At the optPBE-vdW level, ordered AlP0.75As0.25 in Amm2, #38 shows a formation energy of -0.7 eV per atom.
At the HISS level, CaCu2 in Imma shows a density of states within about 0.2 eV of the Fermi energy of 0.308 states/eV per atom.
According to r2SCAN+D3(BJ), Cd2MgS3 in P-3m1, #164 has an atomic volume of 19 Å³/atom.
At the r2SCAN level, face-centered cubic Au (uniaxial [110] strain of +2%) shows an atomic volume of 18 Å³/atom. In the lab, unstrained Au (Fm-3m) shows a volume of 16.88 Å³/atom (293 K, diffraction).
At the rSCAN level, W4C2SiGe in P-6m2, #187 shows a formation energy of 0.1 eV per atom.
At the LDA level, AgGaI4 in I-4 (at 3 GPa) shows a calculated minimum direct band gap of 1.887 eV.
According to r2SCAN, Ni5GeSn in P4/mmm, #123 has a phonon contribution to the basal-plane electrical resistivity at 300 K of 25.62 μΩ-cm, a phonon-limited electrical resistivity ρc at 300 K of 20.51 μΩ-cm, an electron-phonon coupling constant λ of 0.167 and an electronic mean free path at T = 300 K of 9.312 nm.
According to vdW-DF3-opt1, HfRhPtSi in I-4m2 has a density of states within about 0.2 eV of the Fermi energy of 0.620 states/eV per atom and an average Fermi velocity of 3.484 10⁵ m/s.